Computed values

Q: What does vdW-DF2 give for Sc5Pb3 [P63/mcm]?
A: The formation energy is -0.33 eV per atom.
In the lab, it shows a formation enthalpy of -490.4 kJ/mol, or -0.6353 eV/atom (high-temperature direct synthesis calorimetry).

Task: estimate the HSEsol result for the vanadium germanide V5Ge3 [I4/mcm].
Answer: formation energy -0.56 eV per atom
As measured, V5Ge3 (I4/mcm) has a formation enthalpy of -331.8 kJ/mol (tetragonal, 298 K).

Task: estimate the r2SCAN result for tetragonal perovskite BaTiO3.
Answer: formation energy -3.42 eV per atom
Experiment gives it a formation enthalpy of -1659.8 kJ/mol (298 K).

Task: estimate the LAK result for Eu2O2(SO4) [C2/c].
Answer: formation energy -2.55 eV per atom

Task: estimate the PET-MAD (a learned potential that was trained on r²SCAN), at its own relaxed structure and not DFT's result for C54-TiSi2.
Answer: formation energy -0.53 eV per atom
In experiments on TiSi2 (Fddd), the formation enthalpy is -42.9 kcal/mol (298 K).

Task: estimate the LDA result for Zn2PN3 [Cmc2_1].
Answer: formation energy -0.69 eV per atom

Q: What does r2SCAN give for K2SiO3 [P21/c]?
A: The formation energy is -2.54 eV per atom.
As measured, K2SiO3 (phase not stated) has a formation enthalpy of -365.9 kcal/mol (298 K).

Q: What does rVV10 give for eta-carbide-type Ti4Ni2O?
A: The formation energy is -1.10 eV per atom.

Q: What does MS2 give for rock-salt CsF [Fm-3m]?
A: The formation energy is -2.63 eV per atom.
In the lab, it shows a formation enthalpy of -131.7 kcal/mol (from solid metal and gaseous halogen).

Task: estimate the vdW-DF-cx result for AlB2-type ZrB2 [P6/mmm].
Answer: formation energy -1.09 eV per atom
Experiment gives it a formation enthalpy of -326.6 kJ/mol (AlB2 type (C32)).

Q: What does vdW-DF3-opt2 give for 1T-PtS2 [P-3m1]?
A: The formation energy is -0.42 eV per atom.
Experimentally, it has a formation enthalpy of -109.16 kJ/mol, or -0.37714 eV/atom (298 K).

Task: estimate the r2SCAN result for Rb5Li6B11O22 [C2].
Answer: formation energy -2.50 eV per atom

Q: What does r²SCAN-L give for the thorium silicide Th3Si2 [P4/mbm]?
A: The formation energy is -0.66 eV per atom.
When it is measured, the formation enthalpy is -284.9 kJ/mol (tetragonal, 298 K).

Q: What does r²SCANh give for orthorhombic BeSiN2?
A: The formation energy is -1.42 eV per atom.

Task: estimate the vdW-DF2 result for Cs5P5Se12 [P-4].
Answer: formation energy -0.62 eV per atom

Q: What does r2SCAN give for 211 MAX phase V2AlC?
A: The formation energy is -0.59 eV per atom.
In the lab, it shows a formation enthalpy of -188.3 kJ/mol (298 K, from measured equilibrium temperature).

Q: What does PBE give for BeSO4 [I-4]?
A: The formation energy is -1.81 eV per atom.
Experimentally, it has a formation enthalpy of -288.05 kcal/mol, or -2.0818 eV/atom (α, 298 K).

Task: estimate the r²SCAN0 result for zinc-blende HgSe [F-43m].
Answer: formation energy -0.35 eV per atom
When it is measured, the formation enthalpy is -10.35 kcal/mol (298 K).

Q: What does r2SCAN give for the strontium cadmium antimonide SrCd2Sb2 [P-3m1]?
A: The formation energy is -0.65 eV per atom.

Task: estimate the PET-OMATPES (a learned potential that was trained on r²SCAN), at its own relaxed structure and not DFT's result for orthorhombic bixbyite Mn2O3 (remark: in space group Pa-3).
Answer: formation energy -2.11 eV per atom
Experiment gives it a formation enthalpy of -958 kJ/mol (orthorhombic).

Q: What does vdW-DF-cx give for spinel LiTi2O4?
A: The formation energy is -2.98 eV per atom.

Task: estimate the PBEsol result for B2 ScAg [Pm-3m].
Answer: formation energy -0.31 eV per atom
Measurements on ScAg (Pm-3m) find a formation enthalpy of -52.5 kJ/mol.

Q: What does vdW-DF3-opt2 give for the molybdenum fluoride MoF5 [C2/m]?
A: The formation energy is -2.56 eV per atom.
As measured, it has a formation enthalpy of -1387 kJ/mol, or -2.396 eV/atom (alkaline hydrolysis calorimetry).

Q: What does BEEF-vdW give for the strontium indium oxide SrIn2O4 [Pnma]?
A: The formation energy is -1.99 eV per atom.

Task: estimate the MS2 result for pyrite-type RhSe2.
Answer: formation energy -0.42 eV per atom

Task: estimate the LAK result for the gadolinium rhodium silicide GdRh2Si2 [I4/mmm].
Answer: formation energy -1.08 eV per atom

Task: estimate the HSEsol result for InSb2Se4Br [C2/m].
Answer: formation energy -0.48 eV per atom

Q: What does PBE give for Sr2SnS3F2 [Pnma]?
A: The formation energy is -2.17 eV per atom.

Q: What does revPBE+D3 give for the rubidium gold chloride RbAuCl4 [C2/c]?
A: The formation energy is -1.04 eV per atom.
Experimentally, RbAuCl4 (C2/c) has a formation enthalpy of -614 kJ/mol (isoperibol solution calorimetry).

Task: estimate the r²SCAN+D4 result for Sr2CuO2Cl2 [I4/mmm].
Answer: formation energy -2.42 eV per atom

Q: What does r²SCAN, corrected for spin-orbit coupling give for double perovskite Ca2AlTaO6?
A: The formation energy is -3.36 eV per atom.

Q: What does vdW-DF-cx give for CsCl-type CsI [Pm-3m]?
A: The formation energy is -1.62 eV per atom.
When it is measured, the formation enthalpy is -342 kJ/mol (298 K).